Calculated properties

With GW (G₀W₀@r2SCAN), we obtain for NbMnO$_3$ (space group P$\bar{1}$, #2) a calculated electronic band gap of 1.64 eV.

Calculations on Ag$_3$Na$_2$KP$_2$ (space group R$\bar{3}$m, #166) with HSE yield a calculated electronic band gap of 1.14 eV.

Calculations on Al$_4$ScY$_5$ (space group P4/mmm, #123) with r²SCAN yield a calculated electronic band gap of 0.00 eV.

Calculations on Mg3Au4Ga4 (space group Immm) with r²SCAN yield a calculated electronic band gap of 0.00 eV.

Calculations on Li2MnV(PO4)2F2 (space group P-1) with HSE yield a calculated electronic band gap of 2.50 eV.

Calculations on In$_2$NiGd (space group Cmcm, #63) with r²SCAN yield a calculated electronic band gap of 0.00 eV.

Calculations on BeLiCsI$_4$ (space group P2$_1$/m, #11) with r2SCAN+rVV10 yield a calculated electronic band gap of 4.26 eV.

With r2SCAN+rVV10, we obtain for SnLa$_2$Te$_5$ (space group Pbam, #55) a calculated electronic band gap of 0.00 eV.

Calculations on SiBiP (space group P3m1) with r2SCAN+rVV10 yield a calculated electronic band gap of 0.00 eV.

Calculations on AuTl$_2$Br$_4$ (space group P4/mmm, #123) with HSE yield a calculated electronic band gap of 1.32 eV.

Calculations on Cd2ScNbO6 (space group P2_1/c) with HSE yield a calculated electronic band gap of 4.26 eV.

Calculations on PbCaI$_4$ (space group C2/m, #12) with HSE yield a calculated electronic band gap of 3.41 eV.

Calculations on HfPu$_3$Tl$_3$S$_8$ (space group R$\bar{3}$m, #166) with HSE yield a calculated electronic band gap of 2.05 eV.

With HSE, we obtain for RbLiSeO$_3$·2H$_2$O (space group P1, #1) a calculated electronic band gap of 5.98 eV.

With r²SCAN, we obtain for Ba2MgGa3 (space group Imm2) a calculated electronic band gap of 0.00 eV.

With HSE, we obtain for CeTlRbCl$_6$ (space group P$\bar{3}$1c, #163) a calculated electronic band gap of 2.39 eV.

With HSE, we obtain for VCrRbS$_3$ (space group P2$_1$/m, #11) a calculated electronic band gap of 0.23 eV.

Calculations on VRb$_3$Br$_6$ (space group P2$_1$/c, #14) with HSE yield a calculated electronic band gap of 2.89 eV.

With HSE, we obtain for MnGe$_2$F$_6$ (space group C2/c, #15) a calculated electronic band gap of 5.13 eV.

With r2SCAN+rVV10, we obtain for La2ZnSb (space group Amm2) a calculated electronic band gap of 0.00 eV.

With r²SCAN, we obtain for Ag$_3$GeF$_9$ (space group C2/c, #15) a calculated electronic band gap of 0.31 eV.

Calculations on RaPaP$_2$O$_8$ (space group C2/c, #15) with HSE yield a calculated electronic band gap of 3.36 eV.

Calculations on Cs$_3$Sb$_2$N$_3$O$_9$F$_6$ (space group C2/c, #15) with HSE yield a calculated electronic band gap of 4.68 eV.

With GW (G₀W₀@r2SCAN), we obtain for ordered Mg$_{0.25}$Zn$_{0.75}$S (space group I$\bar{4}$2m, #121) a calculated electronic band gap of 4.10 eV. In experiments on Mg0.25Zn0.75S (alloy, P63mc), the band gap is 3.95 eV (film, 300 K, optical transmission).